Calculated properties

Formula	Space group	System	Functional	Remark	ΔH$_{f}$ [eV atom⁻¹]	measured
Al$_{4}$ScYN$_{6}$	No. 8	-	WC	doubtful: it includes the strain energy of another functional's geometry	-1.57	-
Sn$_{2}$ZrHfN$_{4}$Cl$_{4}$	-	2D sheet	BLYP	-	-0.93	-
Sc3InN4	C2/m	-	LDA	doubtful: it includes the strain energy of another functional's geometry	-1.72	-
indium bismuthide (InBi)	No. 194	-	r²SCAN	doubtful: it includes the strain energy of another functional's geometry	0.06	-
GeSSe	No. 9	-	PET-OMat-S (machine-learned potential)	-	-0.29	-
In3AlO6	Cm	-	r2SCAN+D4	-	-2.10	-
ordered In$_{0.5}$Al$_{0.5}$Bi	No. 166	-	PET-MAD-S 1.6 (machine-learned potential)	-	0.11	-
Ga$_{3}$AlP$_{2}$As$_{2}$	No. 6	-	GGA-PBEsol	-	-0.38	-
PdSeS	No. 19	-	GGA-PBEsol	-	-0.29	-
manganese phosphide (MnP)	No. 62	-	GGA-PBEsol	-	-0.72	formation enthalpy -27 kcal/mol (298 K)
Hf$_{3}$SeS$_{5}$	-	2D sheet	GGA-PBE	-	-1.54	-
VTiP$_{2}$S$_{6}$	No. 5	-	PBE+D3(BJ)	doubtful	-0.73	-
SnTlCsCl$_{6}$	No. 216	-	PET-OMAD-S (machine-learned potential)	-	-1.31	-
NbTaP$_{2}$O$_{10}$	No. 99	-	WC	-	-2.54	-
α-strontium disilicide	-	-	r²SCAN	-	-0.42	SrSi2 (I41/amd): formation enthalpy -120.9 kJ/mol (298 K, Knudsen effusion mass spectrometry and weight loss)
NiPtSi$_{2}$	No. 31	-	MACE-MPA-0 (machine-learned potential)	-	-0.58	-
lanthanum diantimonide (LaSb$_{2}$)	No. 64	-	WC	doubtful: it includes the strain energy of another functional's geometry	-0.87	formation enthalpy -0.954 eV/atom (300 K, direct-reaction isoperibol calorimetry)
Ga$_{2}$AlB$_{3}$N$_{3}$As$_{3}$	No. 189	-	PBEsol+D3(BJ)	-	0.10	-
B2NAs	C2/m	-	GGA-PBE	-	-0.07	-
AuScO2	P63/mmc	-	MACE-MPA-0 (machine-learned potential)	-	-2.32	-
ordered Sn$_{0.5}$Si$_{0.5}$O$_{2}$	No. 7	-	SCAN	doubtful: it includes the strain energy of another functional's geometry	-2.25	-
Cs$_{2}$SiAs$_{2}$	No. 72	-	PBE+D3(BJ)	doubtful: it includes the strain energy of another functional's geometry	-0.44	-
Zr$_{6}$CN$_{5}$	No. 12	-	GGA-PBEsol	-	-1.82	-
NiIrSi$_{2}$	No. 31	-	PET-OMat-S (machine-learned potential)	-	-0.60	-
NbSe2	P63/mmc	-	vdW-DF-C09	doubtful: it includes the strain energy of another functional's geometry	-0.89	-
delta-gallium selenide	-	-	MACE-MPA-0+D3(BJ) (machine-learned potential)	-	-0.60	GaSe (P-6m2): formation enthalpy -159 kJ/mol, or -0.824 eV/atom (298 K)
MoZrN$_{2}$	No. 187	-	LAK	doubtful: it includes the strain energy of another functional's geometry	-0.91	-
PdPtGe2	Pmn21	-	GGA-PBE	doubtful: it includes the strain energy of another functional's geometry	-0.45	-
Sn$_{4}$S$_{6}$TeSe	No. 6	-	PET-OMAD-S+D3(BJ) (machine-learned potential)	-	-0.48	-
Ge$_{5}$Si$_{7}$	No. 146	-	MS2	doubtful: it includes the strain energy of another functional's geometry	0.04	-
chalcopyrite CdSnAs2	I-42d	-	r²SCAN	-	-0.21	formation enthalpy -60.7 kJ/mol
ordered PdTe$_{0.5}$S$_{1.5}$	No. 7	-	r²SCAN	doubtful: it includes the strain energy of another functional's geometry	-0.29	-